an optimally tuned hybrid with spin-orbit coupling run on CsYHgSe3 (space group Cmcm), on the r2SCAN+rVV10 structure finished: theoretical band-gap energy = 2.73 eV; vs measured: band gap 2.54 eV (single crystal, (001) face, single-crystal optical absorption)
r2SCAN0 run on YCd4O(BO3)3 (space group Cm) finished: theoretical band-gap energy = 4.92 eV